compound; symmetry; system; functional; volume [Å³ per atom]; lab value
Ru2CoNiAl4; I-4m2; -; PBEsol; 12.4; -
Y3Ag4Al2; C2/m; -; optPBE-vdW; 22.1; -
ordered In0.2Ga0.4Al0.4P; C222_1; -; SevenNet-l3i5 (machine-learned potential); 21.9; -
Ga4Fe4C; I4/mmm; -; MACE-MPA-0 (machine-learned potential); 12.4; -
Pd6Au5Cd; P2/m; -; r2SCAN; 16.3; -
UFeGa5; P4/mmm; under uniaxial strain of +2% in the [110] direction; PBEsol; 16.8; -
AlN; Fm-3m; +0.75% uniaxial strain along [001]; PBEsol; 8.3; unstrained AlN (P63mc): volume = 10.43 Å³/atom (diffraction)
rutile VO2; P42/mnm; spins parallel; PBEsol; 9.6; VO2 (P42/mnm): volume = 9.77 Å³/atom (diffraction)